## HfNb2B4 (Immm), (017) surface
r2SCAN results
surface energy γ: 3.4 J m⁻²

## AuPSe (Pnma)
r2SCAN results
volumetric mass density: 7.67 g/cm³
ΔE vs. competing phases: 122 meV per atom
E_coh: 3.13 eV per atom
density of states at the Fermi level: 0.13 per eV per atom

## O4TiV2(001) slab (C2/m)
r²SCAN+rVV10 results
surface energy γ: 1.5 J m⁻²

## Sb2SnTe4 (R-3m)
r²SCAN+rVV10 results
formation energy from the elements: -0.2 eV per atom
experiment: formation enthalpy -143.6 kJ/mol (powder, 298 K, EMF of concentration cells)

## MoSe8W3 (P-6m2)
G0W0 from r²SCAN results
one-shot GW band gap: 1.40 eV

## Mg2GaSbO6 (R3)
r2SCAN results
atomic volume: 11 Å3/atom

## AlLu3O6 (R-3)
DD-r²SCANH with spin-orbit coupling results
bandgap difference (lowest direct − fundamental, DD-r2SCANH): 0.17 eV

## Sb5Se5S2 (C2/m), (201) surface
r2SCAN results
surface energy γ: 0.1 J m⁻²

## Mo2Si (I4/mcm)
revTPSS results
magnetization M: 0.0 μ_B/atom

## ZrMoO4 (I41/amd), neutral Mo vacancy
r²SCAN+U results
ΔM_tot per vacancy: -6 μ_B

## Tl2Hg3S4 (C2/c)
r²SCAN+rVV10 results
volumetric mass density: 8.26 g/cm³
ΔE vs. competing phases: -10 meV per atom
E_coh: 2.45 eV per atom

## Ge2Pt5Rb (P4/mmm)
r2SCAN results
formation energy from the elements: -0.3 eV per atom